1. rutile vanadium dioxide(1 0 0) [P4_2/mnm], film 11.3 angstroms in thickness: DFT-r2SCAN workfunction 5.75 eV; vs lab value: VO2 (P21/c): work function = 4.81 eV
2. NbTaAsP(0 1 0) [Imm2], film 5.1 angstroms in thickness: DFT-PBE workfunction 4.43 eV
3. Co [Fm-3m], (001) surface, 15.8 Å film: DFT-PBE workfunction 4.63 eV; vs lab value: Co (fcc, Fm-3m): work function = 5 eV
4. In4Te3 [R-3m], (10-11) surface, 7.4 Å film: DFT (LDA) workfunction 4.28 eV
5. ordered W0.25Mo0.75(0 1 0) [Cmmm], film 4.4 angstroms in thickness: DFT-PBEsol workfunction 4.54 eV
6. MgAg3 [I4/mmm], (100) surface, 10.2 Å film: DFT-r2SCAN workfunction 3.95 eV
7. BiSbTe3(1 0 0) [Immm], film 4.6 angstroms in thickness: DFT-PBE workfunction 3.71 eV
8. SrAlGe, (11-20) film, about 11 Å thick (on the ordered crystal's own axes), with Cu for the outermost Al: DFT-PBEsol workfunction 3.42 eV
9. Ti2Zr(10-10) [P6/mmm], film 16.1 angstroms in thickness: DFT-PBEsol workfunction 3.60 eV
10. scandium diboride (ScB2), (11-20)-oriented film, film thickness ~8 Å: DFT-r2SCAN workfunction 3.77 eV
11. FeTeS(1 0 0) [Pmn2_1], film 9.0 angstroms in thickness: DFT-PBE (remark: doubtful) workfunction 4.81 eV
12. silver cobalt oxide (AgCoO2) [R-3m], (11-20) surface plane, film 4.3 angstroms in thickness: DFT-PBEsol workfunction 4.63 eV
13. Ni2Co, (0001)-oriented film, thickness ≈ 12 Å, indexed as {111} in the underlying cubic cell, Pt substituted for the outermost Ni: optB88-vdW workfunction 5.46 eV
14. ordered Ba0.5Ca0.5(1 1 0) [Pm-3m], film 13.1 angstroms in thickness: DFT-PBEsol workfunction 2.47 eV
15. TiIrO4 [Cmmm], (010) surface, 12.9 Å film: RPBE workfunction 5.83 eV
16. Tl2Au(1 0 1) [I4/mcm], film 11.4 angstroms in thickness: optB88-vdW workfunction 3.63 eV
17. CoNiAl2, (110) film, about 10 Å thick, with In for the outermost Al: DFT-PBEsol workfunction 4.03 eV
18. tantalum diselenide (TaSe2), two-dimensional crystal: DFT-r2SCAN workfunction 4.80 eV
19. Ga3Li(1 1 1) [Pm-3m], film 9.3 angstroms in thickness: vdW-DF-cx workfunction 3.90 eV
20. WC-type niobium nitride(11-20), film 8.8 angstroms in thickness: DFT (LDA) workfunction 4.33 eV; vs lab value: NbN (phase not stated): work function = 3.92 eV
21. B2 AuLu(1 1 0), film 5.0 angstroms in thickness: AM05 workfunction 2.95 eV
22. HfNiSi, (110) film, about 10 Å thick (on the ordered crystal's own axes), with Pd for the outermost Hf: RPBE workfunction 4.46 eV
23. graphite (C) [P63/mmc], sheet, 2 layers: rev-vdW-DF2 (remark: doubtful) workfunction 4.44 eV; vs lab value: C (P63/mmc): work function = 4.8 eV (film, 7 layers, Kelvin probe force microscopy in ultra-high vacuum)
24. TaNb2CN2 [Immm], (010) surface, 8.8 Å film: DFT-PBE workfunction 3.43 eV
25. Mo2WC3(11-20) [P-6m2], film 4.3 angstroms in thickness: DFT-r2SCAN workfunction 4.34 eV
26. ordered Ta0.5Nb0.5N(11-20) [P-6m2], film 7.3 angstroms in thickness: DFT (LDA) workfunction 4.50 eV
27. NiPtGeSi, (010)-oriented film, film thickness ~12 Å: DFT-r2SCAN workfunction 4.71 eV
28. germanium phosphide (GeP), neutral P-site vacancy (V_P) (site 3 of 3) in a sheet, 36-atom supercell: DFT-PBE workfunction 5.16 eV
29. hexagonal molybdenum disilicide(11-20), film 6.1 angstroms in thickness: DFT-HSE06 workfunction 4.32 eV; vs lab value: MoSi2 (I4/mmm): work function = 4.5 eV
30. NbAl3, (100) film, about 8 Å thick, with Ga for the outermost Al: DFT-PBEsol workfunction 4.43 eV
31. PtCoGeSi(0 1 0) [Pmc2_1], film 18.1 angstroms in thickness: r2SCAN+rVV10 workfunction 4.72 eV
32. ditungsten boride (W2B) [I4/mcm], (1 0 1) surface plane, film 7.3 angstroms in thickness: DFT-PBE workfunction 4.30 eV